DFT results

r2SCAN+SOC predicts that tin incorporated on the silicon sublattice (SnSi) (next to 2 Fe and 7 Zr) in orthorhombic Fe2Zr3Si3 in Cmcm (1 out of 18) has an electronic DOS in a window of about ±0.4 eV centered on the Fermi energy of 0.753 states/eV per atom.

DFT (PBEsol) predicts that a neutral magnesium vacancy (VMg) in trigonal ZnRh2Y3Mg3 in P31m (27 atoms/cell) has an electronic DOS in a window of about ±0.4 eV centered on the Fermi energy of 0.672 states/eV per atom.

DFT (r2SCAN) predicts that a neutral platinum vacancy (VPt) in hexagonal Al3PtCa2 in P63/mmc (36 atoms/cell) has an average outward displacement of the defect's nearest neighbors of 0.071 Å and a largest displacement magnitude among host-lattice atoms of 0.092 Å.

hybrid DFT (HSE06) predicts that platinum at a substitutional site (PtW) in cubic W in Im-3m (1 out of 32) has an electronic DOS in a window of about ±0.4 eV centered on the Fermi energy of 0.373 states/eV per atom.

hybrid DFT (HSE06) gives monoclinic GdP5 (001) in P21/m (5.2 Å thick film) a largest on-site spin moment of 6.901 Bohr magnetons.

SOGGA11 predicts that chromium incorporated on the vanadium sublattice (Cr_V) (site 2 of 2) in monoclinic Mo8V3 in C2/m (1 out of 9) (remark: doubtful: it includes the strain energy of another functional's geometry) has a substitution energy of 0.51 eV.

MEAM (force field) predicts that tetragonal Pd8Fe in I4/mmm has a stiffness matrix element C44 of 68.90 GPa, a Poisson's ratio from the Hill-averaged bulk and shear moduli of 0.381, a longitudinal sound speed in the polycrystalline material of 4.649 km s⁻¹, a polycrystalline transverse sound velocity of 2.040 km s⁻¹ and an elastic-constant Debye temperature TD of 281.1 K.

DFT (r2SCAN) gives rock-salt VN a unit cell dimension a of 4.106 Å, a ρ of 6.230 g cm⁻³, a nearest-neighbor distance averaged over all atoms of 2.053 Å and an average distance between V and its 6 nearest neighbours of 2.053 Å. In experiments on it, a = 4.12 Å (cubic, 298 K) and the density is 6.13 g/cm³ (rock-salt (B1), theoretical density from lattice constant).

DFT (r2SCAN) gives arsenic incorporated on the germanium sublattice (AsGe) (site 5 of 6) in monoclinic Ge6C in C2/m (1 out of 24) a substitution energy of 0.22 eV.

WC gives the (100) surface of Hg5S3Se2 in C2 (4.7 Å film) a VBM depth below vacuum of 5.62 eV.

DFT (PBEsol) predicts that monoclinic GaBi3O6 (001) in P21/c (12.2 Å thick film) has a nearest-neighbor distance averaged over all atoms of 2.070 Å, a geometric slab thickness excluding atomic radii of 11.92 Å and a separation of the closest pair of atoms of 1.908 Å.

MACE-MPA-0+D3(BJ) (machine-learned potential) gives rhombohedral CuScOS in R-3m a Voigt–Reuss–Hill shear modulus of 56.76 GPa, a Hill-averaged Young's modulus of 148.2 GPa, a stiffness matrix element C11 of 208.2 GPa, a stiffness matrix element C12 of 118.1 GPa, a stiffness matrix element C13 of 80.63 GPa and a stiffness matrix element C33 of 179.5 GPa.

hybrid DFT (HSE06) predicts that Sn substituting for As (site 4 of 4) in In3GaAs4 in Pm (1 in 16) (remark: doubtful: it includes the strain energy of another functional's geometry) has a substitution energy of 1.85 eV.

r2SCAN+D3(BJ) predicts that WSSe in Pmma has a ΔHf of -0.81 eV per atom.

DFT (PBEsol) predicts that CaCd3O2S2 in Pmm2 has a highest zone-center phonon frequency of the computed cell of 452.2 1/cm and a hole effective mass mh* harmonically averaged over directions of 0.686 m_e.

PET-OMat-S (machine-learned potential) predicts that trigonal Rh5PdMo3Zr9 in P312 (distant dopant pair) has an energy change ΔE on forming the pair from isolated defects of 0.054 eV.

DFT (PBEsol) gives hexagonal GaTi2N (10-10) in P63/mmc (5.2 Å thick film) a γ_surf of 2.47 J/m^2.

hybrid DFT (HSE06) predicts that trigonal InAl2B3P3Sb3 in P31m has a volume per atom of 20.0 Å^3/atom.

DFT (PBEsol) predicts that orthorhombic Ga2SrSe2Te2 in Cccm has a unit cell dimension a of 6.500 Å, a b-axis length of 11.20 Å and a c-axis length of 11.26 Å.

DFT (r2SCAN) predicts that a neutral zinc vacancy (VZn) (site 3 of 3) in monoclinic Zn3CdSe4 in Cm (32 atoms/cell) has a computed largest gap near EF of 1.601 eV and a computed E_LUMO − E_HOMO of 0.000 eV. In experiments on Zn3CdSe4 (alloy, F-43m), the band gap is 2.46 eV (film, 15 K, photoluminescence).

WC predicts that orthorhombic TiSiGe (010) in Fdd2 (8.6 Å thick film) has a work function of 3.61 eV.

DFT (r2SCAN) gives Au5Zn2 in C2/c a volume per atom of 16.6 Å^3/atom.

DFT (PBEsol) predicts that Mg2GdNi9 in R-3m has an electronic DOS in a window of about ±0.4 eV centered on the Fermi energy of 1.088 states/eV per atom, a spin polarisation in the vicinity of the Fermi level of -9.98 % and a largest on-site spin moment of 6.923 Bohr magnetons.

optB88-vdW predicts that a neutral platinum-on-palladium antisite defect (Pt_Pd) in tetragonal PdPtCoV in I-4m2 (32 atoms/cell) (remark: doubtful) has an electronic DOS in a window of about ±0.4 eV centered on the Fermi energy of 1.085 states/eV per atom, a spin polarisation in the vicinity of the Fermi level of -41.35 %, a M_tot per cell of 3.632 Bohr magnetons and a largest on-site spin moment of 1.153 Bohr magnetons.

optB88-vdW predicts that Fe3C-type Pt3Si has an electronic DOS in a window of about ±0.4 eV centered on the Fermi energy of 0.330 states/eV per atom.

DFT (PBEsol) predicts that a slab model of the (010) surface of GaCuAu4 (film thickness ca. 11 Å, Miller indices {001} in the underlying tetragonal lattice, Pt substitution at the outermost Au positions) has a nearest-neighbor distance averaged over all atoms of 2.567 Å, an out-of-plane distance between the outermost atoms of 8.451 Å and a substituent–host nearest-neighbor distance in the film of 2.490 Å.

optB88-vdW predicts that orthorhombic Pb2Cs4Cl4I3Br in Amm2 has a ΔHf of -1.98 eV per atom.

DFT (LDA) gives aluminum incorporated on the tin sublattice (AlSn) in trigonal SnZrS2Se2 in P-3m1 (1 out of 4) (remark: doubtful) a substitution energy of -0.96 eV.

hybrid DFT (HSE06) predicts that TiMo2NbC4 in C2/m has an electronic DOS in a window of about ±0.2 eV centered on the Fermi energy of 0.196 states/eV per atom.

DFT (r2SCAN) predicts that N substituting for S (site 4 of 5) in Sn3PtS7Se in Cm (1 in 14) has a substitution energy of 2.86 eV.

HSE06@PBE gives pyrite-type MgTe2 (110) in Pa-3 (7.4 Å thick film) a computed minimum direct band gap of 1.654 eV.

DFT (PBEsol) predicts that the (101) surface of CuAl5 in P4/mmm (13.6 Å film) has a work function of 4.03 eV.